{"formula": "anatase O2Ti", "case": "-3% biaxial strain in the (110) plane", "xc": "Buckingham (force field)", "remark": "without LO-TO splitting", "highest optical phonon frequency at Γ [cm⁻¹]": 856, "lab value": "unstrained O2Ti (anatase, I41/amd): highest zone-centre phonon 639 cm⁻¹ (powder, Raman)"}
{"formula": "MoSe2", "case": "nanosheet", "xc": "GFN1-xTB (tight binding)", "remark": "without LO-TO splitting", "highest optical phonon frequency at Γ [cm⁻¹]": 302}
{"formula": "CdI2", "case": "nanosheet, +4% biaxial strain in its plane", "xc": "MACE-MPA-0 (machine-learned potential)", "remark": "without LO-TO splitting", "highest optical phonon frequency at Γ [cm⁻¹]": 120}
{"formula": "tetragonal AsIn2N", "sg": "P-4m2, No. 115", "xc": "PBEsol+D3", "remark": "without LO-TO splitting", "highest optical phonon frequency at Γ [cm⁻¹]": 406}